First-principles data

Crystal, Space group, Case, Method, Result, experiment
SbP, #164, -, r2SCAN+D4, electronic DOS in a window of about ±0.4 eV centered on the Fermi energy 0.145 states/eV per atom, -
MnFeSi8, Cmmm, -, AM05, electronic DOS in a window of about ±0.4 eV centered on the Fermi energy 0.483 states/eV per atom; highest spin moment of any atom 0.001 μB, -
Sn2MoHfS8, #12, -, DFT-PBEsol, electronic DOS in a window of about ±0.4 eV centered on the Fermi energy 0.449 states/eV per atom; arithmetic mean of the Voigt and Reuss shear moduli 23.40 GPa; Young's modulus E in the Hill approximation 57.67 GPa; polycrystalline Poisson's ratio ν (Hill average) 0.232; polycrystalline longitudinal sound velocity 3.753 km/s; v_t (polycrystal) 2.217 km/s, -
SnCu3, #71, -, r2SCAN+rVV10, electronic DOS in a window of about ±0.4 eV centered on the Fermi energy 0.233 states/eV per atom, -
ZrAsSe, #12, -, DFT (LDA), electronic DOS in a window of about ±0.4 eV centered on the Fermi energy 0.187 states/eV per atom, -
PtZr6Sb2, #189, -, hybrid DFT (HSE06), electronic DOS in a window of about ±0.4 eV centered on the Fermi energy 0.497 states/eV per atom, -
Ni6Ru3W2Mo, #12, -, vdW-DF, electronic DOS in a window of about ±0.4 eV centered on the Fermi energy 0.824 states/eV per atom, -
η-Mn3N2, -, +3% (001) biaxial strain, TM, electronic DOS in a window of about ±0.4 eV centered on the Fermi energy 0.391 states/eV per atom; highest spin moment of any atom 3.536 μB, "unstrained Mn3N2 (I4/mmm): ordered moment = 3.4 μB (for Mn, 11 K, neutron powder diffraction)"
Hf3Se2, #139, -, LDA (VWN), electronic DOS in a window of about ±0.4 eV centered on the Fermi energy 0.408 states/eV per atom, -
L12 Ni3Cr, -, -, PBEsol+SOC, electronic DOS in a window of about ±0.4 eV centered on the Fermi energy 1.277 states/eV per atom; highest spin moment of any atom 2.150 μB; maximum magnitude of the site-projected orbital moment 0.012 μB, -
Al3NiTa2, #194, -, r2SCAN+rVV10, electronic DOS in a window of about ±0.4 eV centered on the Fermi energy 0.410 states/eV per atom, -
Mo9TiTa2, #71, -, DFT-PBEsol, electronic DOS in a window of about ±0.4 eV centered on the Fermi energy 0.577 states/eV per atom; arithmetic mean of the Voigt and Reuss shear moduli 102.7 GPa; Young's modulus E in the Hill approximation 271.6 GPa; max. Γ phonon freq. (computed cell) 291.5 cm-1; TaMo3–TiMo3 mixing energy (Fm-3m endmembers as reference) -3.191 meV atom⁻¹; polycrystalline Poisson's ratio ν (Hill average) 0.322, -